Formula  Space group  experiment  Theory  Average volume per atom [Å^3/atom]
FeTa₅  No. 12  -  r2SCAN meta-GGA  16.8
TiHfSe₄  No. 7  -  HSE06 hybrid DFT  21.3
Y4Se3STe2  C2  -  r2SCAN meta-GGA  31.7
Mo3S5Te  Cm  -  r2SCAN+D3(BJ)  19.3
A15 trichromium silicide  -  volume = 11.81 Å³/atom (diffraction)  HISS  10.8
Al₃ZnScHf  No. 160  -  r2SCAN meta-GGA  17.1
NiRe₃Y₂Si₄  No. 115  -  SevenNet-l3i5 (machine-learned potential)  16.9
NiCoTa  No. 107  -  PET-OMat-S (machine-learned potential)  13.2
Y4Au3Zn  P4/mmm  -  PET-OMat-S (machine-learned potential)  23.2
InGa2BAs4  Cm  -  r2SCAN meta-GGA  21.7
Bi₄Hf₄CdMg₃  No. 38  -  PET-OMat-S (machine-learned potential)  25.0
Tl₃AsSe₃ (thallium arsenic selenide)  No. 160  volume = 28.50 Å³/atom (diffraction)  r2SCAN meta-GGA  30.1
Pd₈Ir  No. 139  -  DFT (PBEsol)  14.5
VMn₂Ca₂O₈  No. 5  -  r2SCAN meta-GGA  11.6
Co₆FeMn₅  No. 65  -  DFT (PBEsol)  11.1
Sc₃LuGe₄  No. 8  -  PET-OMat-S (machine-learned potential)  19.9